First-principles data

crystal & space group & system & theory & remark & result & experimental value \\
\hline
Ge7Si & R3 & - & GFN1-xTB (tight binding) & - & volume 22 Å³/atom & - \\
Mo1 S4 W1 & P$\bar{6}$m2, No. 187 & (0001)-plane biaxial strain: +1.5% & GW (G0W0@LDA) & - & computed band gap 1.2 eV & unstrained Mo1 S4 W1 (alloy, P63/mmc): band gap = 1.4 eV (photoluminescence at ambient conditions) \\
Ti2 V1 & P$\bar{6}$m2, No. 187 & - & DFT-PBEsol & - & density of states within about 0.2 eV of the Fermi level 1.412 states/eV per atom; mean Fermi velocity 2.151 10⁵ m/s & - \\
GeSi3C & Cm & +3% biaxial strain in the (001) plane & DFT-PBEsol & doubtful & energy relative to the unstrained cell 19.22 meV/atom & - \\